First-principles data

Na2In2GeS6 in I-42d, compare: mixture
functional: PBEsol against the same mixture
energy in PBEsol above the mixture of its competing phases: 31 meV per atom

triclinic Mn$_6$SrO$_{12}$F in P1
functional: r2SCAN meta-GGA
density: 3.75 g/cm³
cohesive energy: 4.98 eV/atom

tetragonal Mn$_2$CoNiSe$_4$ in I$\bar{4}$
functional: r2SCAN meta-GGA
energy of formation: -0.57 eV/atom

hexagonal InMgSm in P$\bar{6}$2m
functional: r2SCAN meta-GGA
shear modulus: 41 GPa
Young's modulus: 100 GPa

tetragonal HfScC$_2$ in P4/nmm
functional: r2SCAN meta-GGA
density: 8.15 g/cm³
energy above competing phases: 144 meV/atom
cohesive energy: 7.10 eV/atom
states at Fermi level: 0.45 per eV per atom

CsBe2Br2F3 in P-3m1
functional: HSE06 hybrid DFT
net moment: 0.00 μB/atom

rhombohedral NiBO$_3$ in R$\bar{3}$
functional: DFT (PBE)
largest atomic moment: 1.37 μB
magnetisation: 0.00 T
lead of parallel spins over the best other order: -10 meV per magnetic atom

AgCu3I4 in P-43m
functional: r2SCAN+rVV10
density: 6.30 g/cm³
energy above competing phases: 42 meV/atom
cohesive energy: 2.84 eV/atom

monoclinic Cd$_3$K$_7$Rb$_3$O$_8$ in Cm
functional: DFT (PBEsol)
theoretical least direct gap: 1.20 eV

monoclinic CuSe$_2$S$_7$ in C2, spin polarization neglected
functional: DFT (PBE)
volume: 35.7 Å³/atom

orthorhombic Cr$_3$CN in Cmcm, spin polarization neglected
functional: r2SCAN meta-GGA
bulk modulus: 341 GPa

MnU2N2 in I4/mmm
functional: r2SCAN meta-GGA
density: 12.24 g/cm³
cohesive energy: 5.92 eV/atom
states at Fermi level: 0.783 per eV per atom

orthorhombic TlK$_5$P$_2$S in Imm2
functional: r2SCAN+rVV10
density: 2.48 g/cm³
energy above competing phases: 97 meV/atom
cohesive energy: 2.53 eV/atom

tetragonal Fe$_9$Ti$_3$Si$_4$ in I4/mmm
functional: r2SCAN meta-GGA
theoretical band gap: 0.00 eV

trigonal Co$_2$NaO$_4$H in P$\bar{3}$m1
functional: r2SCAN meta-GGA
energy of formation: -1.41 eV/atom

tetragonal MnNiF$_4$ in I4$_1$md, double counting: following, kelvin: 600
functional: PBEsol+DMFT at 600 K
magnetic ions' share of the states at the poorer edge of the gap by DMFT, taken as 0 if there is no gap or a wide band sets it: 0.0 %

rock-salt NaCl in Fm$\bar{3}$m
functional: HSE06 hybrid DFT
theoretical band gap: 6.56 eV
lab value: band gap = 8.6 eV (NaCl structure)

TlFe(CO3)2 in R-3c
functional: r2SCAN meta-GGA
net moment: 0.00 μB/atom

hexagonal ZnKSb in P6$_3$/mmc
functional: HSE06 hybrid DFT
volume: 31.7 Å³/atom
lab value: volume = 31.24 Å³/atom (diffraction)

tetragonal Ni$_4$Nb$_5$As$_4$ in I4/m
functional: DFT (PBE)
bulk modulus: 189 GPa

orthorhombic NaB$_3$C in Pnma
functional: r2SCAN meta-GGA
energy of formation: -0.07 eV/atom

orthorhombic MnSe$_2$ in Pnnm
functional: HSE06 hybrid DFT
band gap by HSE06: 0.57 eV

orthorhombic SnPbMgSr$_3$ in Pmc2$_1$
functional: HSE06 hybrid DFT
theoretical band gap: 0.20 eV

monoclinic CaNa$_2$SiO$_4$ in P2$_1$/m
functional: r2SCAN meta-GGA
density: 2.98 g/cm³
cohesive energy: 5.26 eV/atom
lab value: CaNa2SiO4 (isometric, P213): density = 2.79 g/cm³

PH2Cl in Pnma
functional: r2SCAN+D4
volume: 17.4 Å³/atom

cubic Pb$_6$Rh$_7$Gd$_4$ in Im$\bar{3}$m
functional: r2SCAN meta-GGA
largest atomic moment: 7.08 μB
magnetisation: 0.95 T
size of the spin polarisation at Fermi level: 20 %
lead of parallel spins over the best other order: 1 meV per magnetic atom

T′-La2PdO4 in I4/mmm
functional: r2SCAN meta-GGA
density: 7.16 g/cm³
energy above competing phases: 41 meV/atom
cohesive energy: 6.14 eV/atom
lab value: density = 7.177 g/cm³ (powder, X-ray)

orthorhombic PtNi$_2$Mg$_4$O$_8$ in Pmmm
functional: r2SCAN+U
volume: 10.1 Å³/atom

cubic ZnPbCs$_2$F$_6$ in Fm$\bar{3}$m
functional: r2SCAN+rVV10
density: 6.06 g/cm³
energy above competing phases: -3 meV/atom
cohesive energy: 3.95 eV/atom

KVBr3 in Imma
functional: a study of an altermagnet's splitting in HSE06 (with r2SCAN+U+rVV10's k-mesh correction)
remark: from a coarse k-mesh
mean altermagnetic splitting in HSE06: 0.009 eV

orthorhombic ReNa$_2$N$_3$ in Cmc2$_1$
functional: HSE06 hybrid DFT
theoretical band gap: 2.70 eV

Cs2NiO3 in C2/c
functional: r2SCAN+U
energy of formation: -1.12 eV/atom